With r²SCAN, we obtain for GdRhIn2 in Cmcm a volume of 21.9 Å³/atom. With PBE, we obtain for BaB5C in P4mm, No. 99 a volume of 10.4 Å³/atom. When NaTl2MoF6 (Fm-3m) is measured, the volume is 16.17 Å³/atom (diffraction). With PBE, we obtain for NaTl2MoF6 in Fm-3m, No. 225 a volume of 16.9 Å³/atom. Calculations on Li2BaSiSe4 in P3121, No. 152 with HSEsol yield a volume of 25.1 Å³/atom.